How well do first-principles methods describe SrAl4 (I4/mmm)?

Lattice constant a
- calculated, r2SCAN: 4.442 Å
- calculated, PBEsol: 4.413 Å
- calculated, PBE: 4.461 Å
- expt.: 4.45 Å (D1_3)
- expt.: 4.46 Å (BaAl4 type (D1_3), X-ray diffraction)
- expt.: 4.461 Å
- expt.: 4.459 Å

Lattice constant c
- calculated, r2SCAN: 11.23 Å
- calculated, PBEsol: 11.2 Å
- calculated, PBE: 11.26 Å
- expt.: 11.187 Å (single crystal, single-crystal X-ray diffraction)

Density
- calculated, PBEsol: 2.979 g/cm³
- calculated, PBE: 2.897 g/cm³
- calculated, r2SCAN: 2.92 g/cm³
- calculated, r2SCAN+rVV10: 2.94 g/cm³
- expt.: 2.948 g/cm³ (X-ray density)

Melting point
- calculated, r2SCAN: 1331 K
- expt.: 1040 °C, or 1313 K (tetragonal)